First-principles data

With HSE06, we obtain for PbPtCl6 in R-3 a calculated smallest direct gap of 2.82 eV.

Calculations on half-Heusler LuPtSb in F-43m with HSE06 yield a calculated smallest direct gap of 0.42 eV.

With HSE06, we obtain for La2TiTeS4 in Pnma a calculated smallest direct gap of 1.92 eV.

Calculations on Ba2PdF6 in Cmce with HSE06 yield a calculated smallest direct gap of 4.14 eV.

With HSE06, we obtain for CsYZnSe3 in Cmcm a calculated smallest direct gap of 3.12 eV. As measured, it has a band gap of 2.29 eV ((001) face, optical).

Calculations on Hg4Se3S5O28 in P1 with HSE06+D3 yield a calculated smallest direct gap of 3.94 eV, a mass density of 4.17 g/cm^3 and a formation energy with respect to competing phases of 79 meV/atom.

With HSE06, we obtain for CsSbF6 in R-3 a calculated smallest direct gap of 7.92 eV.

Calculations on Cs2TeI4 in P4/mmm with HSE06 yield a calculated smallest direct gap of 1.98 eV.